Computed values

crystal & symmetry & method & result & expt. \\
\hline
ThSi2-type YSi2 & I41/amd & r2SCAN & average volume per atom 19 Å3/atom & YSi2 (P6/mmm): volume = 17.71 Å³/atom (diffraction) \\
GaO$_4$PdZn & C2/m & r2SCAN & Zn RMS displacement per axis at 0 K 0.041 Å; Pd RMS displacement per axis at 0 K 0.031 Å; Ga RMS displacement per axis at 0 K 0.037 Å; O RMS displacement per axis at 0 K 0.053 Å & - \\